DFT results

compound & symmetry & system & theory & remark & result & experiment \\
\hline
FeNi & Pmma & on the lattice of FePd & mBEEF & - & density of states within about 0.2 eV of the Fermi level 0.789 states/eV per atom; mean Fermi velocity 3.422 10⁵ m/s; spin polarisation near the Fermi level -63.73 %; largest spin moment on one atom 3.186 μB & unstrained FeNi (alloy, Fm-3m): ordered moment 2.6 μB (for Fe, neutron diffuse scattering) \\
monoclinic TaNb$_4$ intermetallic & C2/m, #12 & - & DFT-HSE06 & - & density of states within about 0.2 eV of the Fermi level 1.156 states/eV per atom & - \\
V4Mo & R-3m & - & BLYP & - & density of states within about 0.2 eV of the Fermi level 1.399 states/eV per atom & - \\
hexagonal UCuSb (uranium copper antimonide) & P6$_3$/mmc, #194 & - & DFT (LDA) & doubtful: this method may have relaxed the cell to another structure than the given one & density of states within about 0.2 eV of the Fermi level 1.524 states/eV per atom & - \\